DFT results

formula & symmetry & theory & shear modulus μ [GPa] & Young's modulus E [GPa] & expt. \\
\hline
BiSbS$_3$ & Pnma, No. 62 & r²SCAN+rVV10 & 16 & 42 & - \\
Cu$_2$SrO$_4$ & P4/mnc, No. 128 & DFT (r2SCAN) & 29 & 76 & - \\
Ti$_3$Mg$_2$O$_8$ & P6$_3$mc, No. 186 & DFT (r2SCAN) & 70 & 181 & - \\
NbTa & Cmmm, No. 65 & DFT (r2SCAN) & 49 & 136 & - \\
Sc$_2$CO & R-3m, No. 166 & DFT (r2SCAN) & 128 & 308 & - \\
CaC2-type yttrium dicarbide & - & r²SCAN+rVV10 & 48 & 128 & - \\
Bi$_8$Al$_{15}$MoAs$_8$ & C2, No. 5 & r²SCAN+rVV10 & 30 & 76 & - \\
clinopyroxene magnesium metagermanate & C2/c, No. 15 & r²SCAN+rVV10 & 75 & 190 & - \\
cubic nickelous oxide & - & r²SCAN+U & 108 & 277 & shear modulus = 90.8 GPa (at 298 K, from the elastic constants), Young's modulus = 220 GPa (298 K, fully dense) \\
Sr2AgCd & Amm2 & DFT (r2SCAN) & 11 & 29 & - \\
Ca3Pd4P4 & Pmmm & DFT (r2SCAN) & 48 & 124 & - \\
Cu$_5$YSi$_3$ & Cmcm, No. 63 & DFT (r2SCAN) & 45 & 120 & - \\